Computed values

At the LDA level, Ge3SSeTe (#156) shows a calculated density of 5.809 g/cc, a mean nearest-neighbour (NN) spacing of 2.673 Å, a lattice constant a of 3.928 Å, a unit-cell edge length c of 9.767 Å and a mean distance between the germanium site and the 6 closest atoms of 2.800 Å. At the PBE level, zinc-blende mercury telluride (under uniaxial strain of +1.6% in the [110] direction) shows a calculated density of 7.353 g/cc, a mean nearest-neighbour (NN) spacing of 2.884 Å, a minimum first-shell distance around Te of 2.884 Å, a distance from tellurium to the furthest atom in its first coordination sphere of 2.892 Å and a mean lateral strain ε<sub>lat</sub> of -0.523 %. As measured, unstrained HgTe (F-43m) has a density of 8.079 g/cm³ (single crystal, 290 K). At the PBE level, CoFe (R-3m) shows a calculated density of 8.398 g/cc, a mean nearest-neighbour (NN) spacing of 2.512 Å, a lattice constant a of 2.532 Å, a unit-cell edge length c of 12.26 Å and a shortest Co nearest-neighbor distance of 2.512 Å. As measured, CoFe (wairauite, Pm-3m) has a density of 8.23 g/cm³ (calculated from X-ray cell). At the r2SCAN level, SrCd<sub>2</sub>Sb<sub>2</sub> (P-3m1) shows a calculated density of 5.976 g/cc, a mean nearest-neighbour (NN) spacing of 2.994 Å, a lattice constant a of 4.755 Å, a unit-cell edge length c of 7.891 Å and a mean distance between the cadmium site and the 4 closest atoms of 2.920 Å. In experiments on SrCd2Sb2 (P-3m1), a = 4.709, c = 7.822 Å (diffraction). At the r2SCAN level, Pb3Ta2O8 (C2) shows a calculated density of 9.250 g/cc, a mean nearest-neighbour (NN) spacing of 1.991 Å, a lattice constant a of 9.898 Å, a b lattice parameter of 5.951 Å, a unit-cell edge length c of 7.767 Å and a conventional-cell β of 119.3 degrees. At the PBEsol level, Ag<sub>3</sub>In<sub>5</sub> (Amm2) shows a calculated density of 8.799 g/cc, a mean nearest-neighbour (NN) spacing of 2.827 Å, a lattice constant a of 3.455 Å, a b lattice parameter of 8.495 Å and a mean distance between the indium site and the 12 closest atoms of 3.140 Å. At the PBEsol level, MgCd<sub>2</sub>O<sub>3</sub> (P3m1) shows a calculated density of 5.543 g/cc, a mean nearest-neighbour (NN) spacing of 2.089 Å, a lattice constant a of 3.485 Å, a unit-cell edge length c of 16.93 Å and a mean distance between the cadmium site and the 4 closest atoms of 2.177 Å. According to PBEsol, YScAuGa (P-43m) has a calculated density of 8.117 g/cc, a mean nearest-neighbour (NN) spacing of 2.953 Å and a lattice constant a of 6.895 Å. At the r²SCAN+D3(BJ) level, WSTe (R3m) shows a calculated density of 8.969 g/cc, a mean nearest-neighbour (NN) spacing of 2.522 Å, a lattice constant a of 3.346 Å, a unit-cell edge length c of 19.68 Å and a mean distance between the tungsten site and the 6 closest atoms of 2.569 Å. According to PBEsol, KLiNbCl6 (F-43m) has a calculated density of 2.611 g/cc, a mean nearest-neighbour (NN) spacing of 2.615 Å, a lattice constant a of 9.635 Å and a mean distance between the niobium site and the 6 closest atoms of 2.389 Å. At the PBE+D3(BJ) level, O1-NiO2 (P-3m1) shows a calculated density of 4.957 g/cc, a mean nearest-neighbour (NN) spacing of 1.878 Å, a lattice constant a of 2.814 Å and a shortest Ni nearest-neighbor distance of 1.878 Å. At the r2SCAN level, Sr<sub>2</sub>PbTiO<sub>6</sub> (Fm-3m) shows a calculated density of 6.482 g/cc, a mean nearest-neighbour (NN) spacing of 2.150 Å, a lattice constant a of 8.140 Å and a mean distance between the titanium site and the 6 closest atoms of 1.946 Å.